At the MACE-MPA-0 (machine-learned potential) level, Cd$_5$S$_4$Se (space group No. 160) (under 4 GPa) shows a volume of 25.2 Å³ per atom.

At the PET-OMat-S (machine-learned potential) level, GeO$_2$ (germanium(IV) oxide) (space group No. 194) shows a volume of 21.2 Å³ per atom. In the lab, GeO2 (P42/mnm) shows a volume of 9.22 Å³/atom (diffraction).

At the CHGNet 0.3.0 (machine-learned potential) level, NaScHf$_2$O$_6$ (space group No. 121) (under 4 GPa) shows a volume of 12.2 Å³ per atom.

According to PET-OMat-S (machine-learned potential), SnWO$_5$ (space group No. 8) (under 5 GPa) has a volume of 12.8 Å³ per atom.

At the DFT-PBE level, Hf2ZrTiSi4 (space group Pm) (-0.8% biaxial strain in the (010) plane) shows a volume of 16.6 Å³ per atom.

According to r2SCAN+D3(BJ), BiCl (bismuth(I) chloride) (space group No. 12) has a volume of 31.4 Å³ per atom.

According to DFT-r2SCAN, NbAl (space group No. 187) has a volume of 17.2 Å³ per atom.

At the PET-OMAD-S (machine-learned potential) level, In4GaBP6 (space group Cm) shows a volume of 21.8 Å³ per atom.